DFT results

compound & space group & case & theory & result & observed \\
\hline
lithium bromide (LiBr$_{2}$) & I4/mmm & - & DD-r2SCANH with spin-orbit coupling & lowest direct band-to-band transition energy minus band gap in DD-r2SCANH 0.00 eV & - \\
delafossite AgLuO$_{2}$ & - & - & HSE06 & calculated minimum direct band gap 4.34 eV & - \\
zirconium vanadium oxide (ZrV$_{2}$O$_{7}$) & Pa$\bar{3}$ & - & HSE06 & clamped-ion dielectric permittivity ε(∞) 3.52; lowest Γ-point optical vibrational wavenumber 56 1/cm; highest zone-centre phonon wavenumber with the longitudinal-optical (LO) correction 1072 1/cm; largest principal Born effective charge of Zr 7.72 e; maximum principal refractive index n$_{max}$ 1.88 & - \\
Cu3Au-type RhMn$_{3}$ & - & - & r2SCAN, from the Fermi surface & average unscreened plasma frequency 3.83 eV & - \\
Zr$_{2}$N$_{2}$S & P$\bar{3}$m1 & gap: G0W0 & the Bethe-Salpeter equation (on r2SCAN's bands) & E$_{b}$^BSE (lowest singlet exciton) 0.083 eV; splitting between the lowest singlet and the first non-dark singlet 83 meV & - \\
EuSnCl4 & P4/mmm & - & PBEsol & Hubbard-I f-to-conduction-band excitation energy 3.1 eV & - \\
CoBaIO$_{6}$ & P312 & - & r2SCAN & maximum electromechanical coupling coefficient k_t² 0.4 %; maximum longitudinal piezoelectric coefficient d$_{33}$ 3.3 pC/N; maximum longitudinal piezoelectric constant e$_{33}$ 0.29 C m⁻²; maximum e$_{31}$,f 0.48 C m⁻²; highest longitudinal piezoelectric g constant 35.9 mV m/N; largest ratio of the squared effective piezoelectric coefficient e$_{31}$,f to the absolute permittivity 2.5 GPa & - \\
CuLuPbSe$_{2}$S & Cmcm & - & an optimally tuned hybrid (PBE-based) & SR exact-exchange weight from optimal tuning 29.7 %; WF spread Ω for the orbital used to tune the hybrid 3.48 Å² & - \\
Ca-Ni-Zn compound CaNi$_{3}$Zn$_{2}$ & Cmmm & - & r2SCAN & unscreened plasma frequency ω$_{p}$ from the r²SCAN functional 3.96 eV; electrical resistivity of a square nanowire 8 nm wide at 300 K (r2SCAN) 24.4 uOhm cm; phonon-limited resistivity at 77 K from the Ziman formula (r2SCAN) 1.97 uOhm cm; r2SCAN phonon-limited TCR at 300 K 0.364 % per K; Drude momentum relaxation time at T = 300 K calculated with r²SCAN 24.0 fs; electrical resistivity anisotropy ratio (max/min) 1.55 & - \\
cesium sodium titanium oxide (CsNaTiO$_{3}$) & I4mm & - & r2SCAN & calculated bandgap energy 2.4 eV & - \\
BiSb$_{2}$Te & R$\bar{3}$m & - & r2SCAN & solar absorptivity of a planar surface 5 %; plasmonic FOM (−Re ε/Im ε) at 350 nm 7.47; 350 nm reflectivity 92 %; visible light transmittance of a film 10 nm thick 25 %; reflectance difference between polarizations at 350 nm 2 points & - \\
CuC$_{6}$N$_{4}$H$_{8}$ & Fdd2 & - & r2SCAN & enthalpy of formation 0.0 eV atom⁻¹ & - \\
gallium tin arsenide (Ga$_{2}$SnAs$_{2}$) & Imm2 & - & r2SCAN & mass per unit volume 5.40 g/cm3; energy relative to the most stable decomposition products 81 meV per atom; atomization energy per atom 3.22 eV atom⁻¹; DOS at E$_{F}$ 0.01 per eV per atom & - \\
indium telluride (InTe) & R3m & - & HSE06 & calculated minimum direct band gap 1.38 eV; mass per unit volume 5.12 g/cm3 & InTe (I4/mcm): band gap = 0.22 eV (polycrystal, optical absorption); InTe (tetragonal, I4/mcm): density = 6.29 g/cm³ \\
ferroelectric LiTaO3 & R3c & - & r2SCAN, of the electrons alone, at long wavelengths & refractive index n 2.151; n$_{max}$ − n$_{min}$ 0.009 & refractive index = 2.176 (trigonal, at 633 nm), size of the birefringence = 0.002 (stoichiometric, negative sign) \\
WKO$_{2}$N & Pbcm & start: r²SCAN & GW (G0W0@r2SCAN) & calculated bandgap energy 4.4 eV & - \\
Pd5InGe & P4/mmm & - & r2SCAN & room-temperature resistivity 7 uOhm cm & - \\
Hg$_{2}$CdO$_{6}$S & P$\bar{1}$ & - & r2SCAN+rVV10 & calculated bandgap energy 1.9 eV & - \\
HfPb$_{3}$SiS$_{7}$ & P$\bar{1}$ & - & r2SCAN+rVV10 & mass per unit volume 5.63 g/cm3; energy relative to the most stable decomposition products 194 meV per atom; atomization energy per atom 4.34 eV atom⁻¹ & - \\
Ga$_{4}$As$_{3}$SCl & Pmn2$_{1}$ & - & DD-RSH-CAM with spin-orbit coupling & calculated bandgap energy 1.8 eV & - \\
CaCd2P2 & P-3m1 & - & DD-RSH-CAM with spin-orbit coupling & calculated bandgap energy 1.6 eV & band gap = 1.58 eV (powder, photoluminescence) \\
rubidium niobium sulfide (RbNbS$_{3}$) & P6$_{3}$mc & - & r2SCAN+rVV10 & mass per unit volume 3.52 g/cm3; energy relative to the most stable decomposition products 29 meV per atom; atomization energy per atom 4.63 eV atom⁻¹ & - \\
Pt-Tl compound PtTl$_{2}$ & I4/mcm & - & PBEsol & net magnetic moment μ 0.0 μB/atom & - \\
CaIn2S4 & I-4 & - & r2SCAN & average volume per atom 27 A^3/atom & CaIn2S4 (Fd-3m): volume = 22.33 Å³/atom (diffraction) \\
strontium copper sulfide (SrCu$_{2}$S$_{2}$) & P$\bar{3}$m1 & - & r2SCAN & calculated minimum direct band gap 1.35 eV & - \\
GaOBr & Pca2$_{1}$ & - & HSE06 & calculated minimum direct band gap 3.30 eV & - \\
copper gold thorium telluride (CuAuThTe$_{3}$) & Cmcm & - & r2SCAN+rVV10 & enthalpy of formation -0.6 eV atom⁻¹ & - \\
K$_{7}$Cs$_{2}$O$_{3}$I$_{3}$ & P4/mmm & - & r2SCAN & mass per unit volume 3.30 g/cm3; energy relative to the most stable decomposition products 35 meV per atom; atomization energy per atom 2.70 eV atom⁻¹ & - \\
HgB$_{4}$N$_{4}$ & P$\bar{6}$m2 & - & HSE06 & calculated minimum direct band gap 4.93 eV & - \\
NaTaB$_{2}$O$_{6}$ & P$\bar{3}$ & - & HSE06 & enthalpy of formation -2.6 eV atom⁻¹ & - \\
Zr3AsTe3 & P63/m & - & r2SCAN+rVV10 & net magnetic moment μ 0.0 μB/atom & - \\
Na2TiS3 & Imm2 & - & at 0 K, r2SCAN+rVV10 & maximum r$_{ij}$^S 14.79 pm/V; maximum clamped electro-optic figure of merit n³r 234.0 pm/V; highest ratio of constant-strain n³r to relative permittivity along the field 13.38 pm/V & - \\